PBE run on CdZnSn2O6 (R3) finished: volume = 12.7 A^3/atom
PET-OMat-S (machine-learned potential) run on GaAlNP (P3m1, trigonal) finished: volume = 15.9 A^3/atom
rigid-ion Morse (force field) run on ZnSiO₃ (C2/m, monoclinic) (remark: doubtful: it relaxed to a cell whose proportions differ from the given one's by over 8%) finished: volume = 10.8 A^3/atom [measured: ZnSiO3 (C2/c): volume = 11.05 Å³/atom (diffraction)]
MEAM (force field) run on γ′-Ni3Al (Pm-3m) finished: volume = 11.4 A^3/atom
PBE run on Mn₂SbAs (P6̄m2, hexagonal) finished: volume = 18.0 A^3/atom
PBEsol run on Al₂AsSb (Pmm2, orthorhombic) finished: volume = 26.0 A^3/atom
MACE-MPA-0 (machine-learned potential) run on Cd2AsBr (P3m1) finished: volume = 28.1 A^3/atom
PBE+D3(BJ) run on δ-GaSe (P6₃mc, hexagonal) finished: volume = 24.6 A^3/atom [measured: volume = 24.41 Å³/atom (diffraction)]
PBE run on intermetallic Hf₃Ti (Imm2, orthorhombic) finished: volume = 21.2 A^3/atom
PBEsol+D3(BJ) run on In3Al2GaP3As3 (Cm) finished: volume = 23.4 A^3/atom
CHGNet 0.3.0 (machine-learned potential) run on Zr2GeSiO8 (P2/m) finished: volume = 11.0 A^3/atom
rigid-ion Morse (force field) run on LiAlO2 (P41212) finished: volume = 10.0 A^3/atom [measured: volume = 10.43 Å³/atom (345 K, diffraction)]
PBEsol run on ScTaC₂ (scandium tantalum carbide) (R3̄m, rhombohedral) finished: volume = 11.4 A^3/atom
SevenNet-0 (machine-learned potential) run on Pb2ZrTiO6 (I4mm) finished: volume = 14.2 A^3/atom
PET-OMat-S (machine-learned potential) run on PdTeSe (C2/m, monoclinic) finished: volume = 22.9 A^3/atom
PBEsol run on D019 Fe3Ga (P63/mmc) finished: volume = 11.5 A^3/atom [measured: Fe3Ga (Pm-3m): volume = 12.45 Å³/atom (diffraction)]